With HSE06, we obtain for rhombohedral Li3TaSSe3 [R3m, no. 160] a lattice constant a of 8.710 Å and a lattice constant c of 11.08 Å.

With PBEsol, we obtain for the (010) facet of orthorhombic zinc telluride [Pmmn, no. 59] (6.6 Å thick film) an electron affinity of 3.84 eV. In experiments on ZnTe (F-43m), the electron affinity is 3.53 eV.

With OFR2, we obtain for a neutral hafnium vacancy defect (Vac(Hf)) (site 1 of 2) in monoclinic Hf4Nb2Al3C3 [C2/c, no. 15] (24 atoms per supercell, pure elements as reference) (remark: doubtful: it includes the strain energy of another functional's geometry) a formation energy of 4.99 eV.

Calculations on the (010) facet of monoclinic Ir2Sn3 [C2/c, no. 15] (12.0 Å thick film) with LDA (remark: doubtful: it includes the strain energy of another functional's geometry) yield a surface energy of 1.35 J/m².

With HSE06, we obtain for lithium azide (LiN3) [C2/m] (remark: doubtful) a formation energy of -0.04 eV per atom. Measurements on it find a formation enthalpy of 10.8 kJ/mol (298 K).

With MS-PBEl, we obtain for trigonal Mn2ZnO6 [P-31m, no. 162] a density of states within about 0.4 eV of the Fermi level of 0.431 states/eV per atom, a spin polarisation near the Fermi level of 97.79 % and a largest spin moment on one atom of 2.450 μB.

Calculations on Gd3Ni3Al2Ga [Amm2] with PBEsol yield a density of states within about 0.4 eV of the Fermi level of 0.726 states/eV per atom, a spin polarisation near the Fermi level of -1.06 %, a largest spin moment on one atom of 6.815 μB and an energy of mixing from GdNiAl and GdNiGa in the P-62m structure of -2.594 meV/atom.

Calculations on the (110) facet of tetragonal Hf2VZn [P4/mmm, no. 123] (6.9 Å thick film) with HSE06 yield a net magnetic moment of 0.62 μB per atom.

Calculations on the (100) surface of BaAuIn3 [I4mm] (4.7 Å film) with PBEsol yield a density of states within about 0.2 eV of the Fermi level of 0.856 states/eV per atom.

With PBEsol, we obtain for a neutral Al vacancy (next to 6 Al, 2 Ga and 4 Zn) in Zn2Ga2Al3 [P-1] (28-atom cell) a density of states within about 0.4 eV of the Fermi level of 0.371 states/eV per atom.

Calculations on the (010) facet of orthorhombic V3Cu [Cmmm, no. 65] (9.7 Å thick film) with rMS-RPBEl yield a work function of 4.30 eV.

With EV93, we obtain for neutral antisite arsenic on the indium sublattice (As(In)) (site 3 of 5) in monoclinic In5AlAs6 [Pm, no. 6] (cell size N_atoms = 24) a calculated gap between filled and empty levels of 0.000 eV.